First-principles data

tetragonal SnZnLi₂Te₄ (I4̄2m); HSE06; net magnetic moment μ 0.00 μB/atom
B2 MnNi (Pm-3m), (210) surface; r2SCAN; work function φ 4.19 eV
rhombohedral BiPm₆O₁₂ (R3̄); r2SCAN; average volume per atom 15.3 Å^3/atom
monoclinic InMgAgSe₃ (Cm); r2SCAN+rVV10; ρ_calc 4.94 g/cm^3; signed distance to the hull of all other phases (positive above) 26 meV atom⁻¹; cohesive energy (E_coh) 3.42 eV atom⁻¹
rhombohedral RuSr₄O₆ (R3̄c), (112̄0) face; r2SCAN; VBM depth below vacuum 2.18 eV
Aurivillius-phase barium bismuth tantalate (I4/mmm), (105) face; r2SCAN; VBM depth below vacuum 6.55 eV
monoclinic Ca₂GeVO₆ (P2₁/c); r2SCAN+U; bulk modulus B0 194 GPa
rhombohedral Sb₃Te₂ (R3̄m), (011̄2) face; r2SCAN+rVV10 (remark: perhaps lowered by a distortion); surface formation energy 0.41 J m-2
orthorhombic ZnCd₂Se₃ (Cmc2₁); TASK; calculated Eg 2.26 eV; vs experimental value: ZnCd2Se3 (alloy, P63mc): band gap = 1.99 eV (295 K, photoluminescence)
trigonal SnNi₂Mg₂ (P3̄m1); r2SCAN+rVV10; ωp (E ∥ a) 6.27 eV; plasma frequency ωp along b 6.27 eV; ωp,c 4.76 eV; maximum plasma frequency over all directions 6.27 eV
Sc3GaO6 (R-3); HSE06; κL along the highest-κL direction (BTE, HSE06, 300 K) 12.65 W m-1 K-1
hexagonal AlInSeS₂ (P6₁); r2SCAN+rVV10; ρ_calc 3.91 g/cm^3; signed distance to the hull of all other phases (positive above) 21 meV atom⁻¹; cohesive energy (E_coh) 4.01 eV atom⁻¹
tetragonal HgMgTe₂ (I4̄2d), temperature: 600, bands: hse06, carriers: electrons, doping: 19; strained cells' stresses (r2SCAN+rVV10); input longitudinal modulus for the AMSET calculation 58 GPa
tetragonal CoPrGe (P4/nmm); r2SCAN; formation enthalpy -0.58 eV atom⁻¹
monoclinic thulium orthoniobate; HSE06 (remark: 4f levels left out); calculated Eg 5.30 eV
K2TiTeS2 (Cmcm), (001) surface; r2SCAN+rVV10; surface formation energy 0.35 J m-2
Cu2Ga2Se3S (C2); strained cells' stresses (r2SCAN+rVV10); input longitudinal modulus for the AMSET calculation 122 GPa
SrPd2Zn2 (I4/mmm); r2SCAN; spin polarization of the current (negative for minority spin) 0.00 %; lowest plasma frequency ωp along any direction 3.03 eV; maximum plasma frequency over all directions 5.21 eV; ρ × λ 18.5 10⁻¹⁶ Ω m²; best-axis resistivity scaling figure of merit ρ0 × λ 15.0 10⁻¹⁶ Ω m²; ρ0λ along the worst transport axis 35.4 10⁻¹⁶ Ω m²
trigonal Ca₂SrO₃ (P3̄m1); Boltzmann equation in r2SCAN; off-diagonal fraction κOD/κL at room temperature (BTE, r2SCAN) 2.78 %; κL anisotropy (max/min) at room temperature from the r²SCAN phonon BTE 1.15; lattice contribution to the thermal conductivity along the least conducting axis at room temperature, calculated by solving the BTE with the r²SCAN functional 8.25 W m-1 K-1; mean relative phonon linewidth at room temperature (BTE, r2SCAN) 2.12 %; Tr(κL)/3 at room temperature from DFT (r2SCAN) and the Boltzmann transport equation 9.09 W m-1 K-1; r²SCAN κl,avg at room temperature and grain size d = 20 nm 4.12 W m-1 K-1
A15 AuTa₃ (Pm3̄n), (111) face; r2SCAN; surface formation energy 2.41 J m-2
Cu2MgSiSe4 (Pmn21); r2SCAN, quasi-harmonic to first order; thermal expansion coefficient along the c axis at room temperature calculated with r2SCAN 7.9 ×10⁻⁶ K⁻¹
tetragonal Al₂In₂Ba (I4/mmm), (112) face; r2SCAN; surface formation energy 0.66 J m-2
orthorhombic BeCdS₂ (Pna2₁); the Bethe-Salpeter equation for an X-ray absorption spectrum (on r2SCAN's bands); X-ray absorption cross section at the first maximum of the beryllium K edge from the Bethe–Salpeter equation 10.3 Mb
double perovskite MoNiBa₂O₆, temperature: 300, grain: 50, mass of: Ba, mass: 87.6; Boltzmann equation in r2SCAN+U, with Ba's mass set to 87.6 (remark: without scattering by spins); b-axis κL at room temperature (r2SCAN+U, phonon BTE, one element's mass altered) 7.63 W m-1 K-1; lattice thermal conductivity along the c axis at room temperature (BTE, r2SCAN+U, one element's mass altered) 7.63 W m-1 K-1; κl,avg (grain size 50 nm, T = 300 K, BTE/r2SCAN+U, mass of one species changed) 4.63 W m-1 K-1
Mg2HgZn2Se5 (I-4m2), (001) surface; r2SCAN; VBM depth below vacuum 6.12 eV
monoclinic Ga₂S₅ (C2/c); a calculation of effective masses (r2SCAN on HSE06+D3's structure, without spin-orbit coupling); electron density-of-states effective mass 0.95 m₀; valence-band DOS effective mass 2.20 m₀; average hole effective mass 1.29 m₀; closest approach in energy of the next band to the lowest conduction band in the vicinity of the CBM 0.00 eV; minimum directional electron effective mass 0.22 m₀; electron effective mass in the heaviest direction 16.56 m₀
hexagonal Al₃Ni₂Y (P6/mmm); r2SCAN, intrinsic part, bands filled at 300 K; r²SCAN intrinsic SHC for a spin current polarized along its flow direction 21 ħ/e S/cm; r2SCAN SHC 211 ħ/e S/cm
monoclinic GaBiS₃ (P2₁/m); derived from AMSET without the carriers' screening of phonons (r2SCAN's bands fitted to HSE06's, with spin-orbit coupling), and from the phonons' Boltzmann equation (r2SCAN+rVV10); maximum n-type thermoelectric figure of merit at 600 K (κL scaled from 300 K) 0.142
orthorhombic CuSc₂Se (Pnma); r2SCAN; formation enthalpy -1.00 eV atom⁻¹
trigonal MnCd₂Te₃ (P3m1); r2SCAN+rVV10; average volume per atom 33.4 Å^3/atom
monoclinic Ga₃RhDy₂ (Cm); r2SCAN with the coupling to phonons; electronic heat capacity coefficient calculated with r2SCAN, after any correction for spin-orbit interaction 12.40 mJ/(mol K²)
BaLa2ZnO5 (I4/mcm); r2SCAN; formation enthalpy -3.07 eV atom⁻¹